Simulation summary

Crystal	Symmetry	Case	Functional	Cell volume per atom [A^3/atom]	experimental value
Pm2AuZn	P4/mmm	-	DFT (r2SCAN)	24.4	-
xenon dichloride	Ibam	-	r²SCAN+D3	39.8	-
Li₂Mg₂HgCd₅	P2₁/m	-	DFT (r2SCAN)	19.8	-
CaNbN₂	R-3m	-	DFT (r2SCAN)	12.1	-
Zr2MoPd	Fm-3m	-	DFT (r2SCAN)	18.4	-
NaCd4P3	R-3m	-	DFT (r2SCAN)	22.8	-
Ba₂ZnSi₃	Imm2	-	r²SCAN+rVV10	25.6	-
K2Zr(BO3)2	R-3m	-	hybrid DFT (HSE06)	13.1	volume 12.83 Å³/atom (diffraction)
NaSn₂Bi₂	R-3m	-	r²SCAN+rVV10	31.7	-
rocksalt rhodium monohydride	-	-	DFT (r2SCAN)	8.1	-
Cs4AuBi3	C2	no spin	r²SCAN+rVV10	45.9	-
ScIrGe	Pnma	-	r²SCAN+rVV10	16.5	-
BeB	P2₁3	-	DFT (r2SCAN)	7.0	-
Cs₂IrBr₆	Fm-3m	-	DFT (r2SCAN)	34.4	-
Rb₃Lu₂(AsO₄)₃	C2/c	-	DFT (r2SCAN)	16.7	-
LiBiF₄	I4₁/a	-	r²SCAN+rVV10	12.8	volume 13.25 Å³/atom (diffraction)
GaZr₂AsTe₂	P-4m2	-	DFT (r2SCAN)	23.7	-
Ba2AcAu3Si3	P-6m2	-	DFT (r2SCAN)	26.6	-
ZrSeS	P3m1	-	HSE06+D3	22.6	-
niobium oxide dibromide	Cm	-	rev-vdW-DF2	22.8	-
lithium beryllium silicate	I-4	-	DFT (r2SCAN)	8.8	Li2BeSiO4 (Pc): volume 8.88 Å³/atom (diffraction)
Mg₂Pd₅Zn₃	Cmmm	-	DFT (r2SCAN)	14.5	-
CaCdZn₄	P-6m2	-	DFT (r2SCAN)	18.4	-
Mg₂Pd₄PbSi	R-3m	-	DFT (r2SCAN)	16.3	-
CuGeBO₄	I-4	-	DFT (r2SCAN)	10.6	-
PbGeBr₂Cl₂	P1	-	rev-vdW-DF2	31.0	-
vacancy-ordered double perovskite Rb2PtBr6	Fm-3m	-	r²SCAN+rVV10	30.8	-
Ba₄Sb₃Te₅F₇	P3m1	-	r²SCAN+rVV10	26.0	-
TiPdAu₂	Pmmn	-	DFT (r2SCAN)	16.1	-
SrIn6Al	Fm-3m	-	DFT-PBEsol	25.4	-
MgZnSn	F-43m	-	DFT-PBE	24.2	-
η2-CuAl	-	-	DFT (r2SCAN)	14.2	volume 14.03 Å³/atom (diffraction)